YSc₂P₃ in P4/mmm / BLYP / formation enthalpy: -1.60 eV atom⁻¹
Li₄NbO₄ in I4/m, at a pressure of 12 GPa / r2SCAN+rVV10 / mean density of states in a window of roughly ±0.2 eV centred on EF: 0.026 states/eV per atom
antiperovskite Y₃InC, +2.4% (110) biaxial strain / optB88-vdW (remark: without LO-TO splitting) / highest optical phonon frequency at Γ: 323 cm-1
Ge₂O₃H₂ in R3̄ / HSE06@PBE / computed direct gap Eg,dir: 6.375 eV
PrHg₂ in P6/mmm, +3.6% [11̄00]/[0001] shear strain / SCAN (remark: not the ground state; doubtful: it relaxed to a cell whose proportions differ from the given one's by over 8%) / mean density of states in a window of roughly ±0.2 eV centred on EF: 1.138 states/eV per atom / mean Fermi velocity ⟨vF⟩: 2.596 10⁵ m/s / spin polarization around the Fermi energy: 66.64 % / largest single-site spin moment (m_max): 2.230 Bohr magnetons / strain energy Es: -10.45 meV per atom / σ_shear: 0.550 GPa
Ge3Si in R-3m, +1.5% biaxial strain in the (0001) plane, other dimensions held / Tersoff (force field) (remark: without LO-TO splitting) / highest optical phonon frequency at Γ: 486 cm-1
cubic STO in Pm3̄m, +3% (001) biaxial strain / LDA / computed band-gap energy: 1.66 eV; vs lab value: unstrained SrTiO3 (Pm-3m): band gap 3.2 eV (powder, photoelectrochemical photocurrent spectrum)
WMoS4 in P-6m2, +2% biaxial strain in the (0001) plane / LDA / computed direct gap Eg,dir: 1.385 eV; vs lab value: unstrained WMoS4 (alloy, P63/mmc): smallest direct gap 1.85 eV (photoluminescence)
Mg₃N₂O₈ in P2₁/c / PBE / formation enthalpy: -1.22 eV atom⁻¹
PbSi₄C₅ in R3m / PBE / V/N: 12.0 A^3/atom
barium selenide in P6₃/mmc, 0.5 GPa, wurtzite starting geometry / PBEsol+D3 / computed band-gap energy: 2.24 eV; vs lab value: BaSe (NaCl type, Fm-3m) at ambient pressure: band gap 3.42 eV (single crystal, 2 K, indirect, X conduction band to Gamma valence band)
tantalum(IV) sulfide, nanosheet / SevenNet-0 (machine-learned potential) (remark: without LO-TO splitting) / highest optical phonon frequency at Γ: 348 cm-1
BeGeCTe in I212121, -1.5% biaxial strain in the (010) plane / PBEsol / maximum first-shell bond length around tellurium: 2.582 angstrom / strain along the (010) plane normal: 1.667 %
ordered In₀.₅Ga₀.₅Sb in C222 / PBEsol / lattice constant a: 3.167 angstrom / b: 23.68 angstrom / unit cell dimension c: 7.940 angstrom / mass per unit volume: 7.161 g/cm^3 / mean nearest-neighbour distance: 2.876 angstrom / shortest Ga nearest-neighbour distance: 2.839 angstrom
ZrWSi4 in F222 / PET-MAD-S 1.6 (machine-learned potential) (remark: without LO-TO splitting) / highest optical phonon frequency at Γ: 443 cm-1
Mg2SnZnO4 in I4mm / AM05 (remark: doubtful) / hole effective mass (harmonic mean over directions): 1.499 m0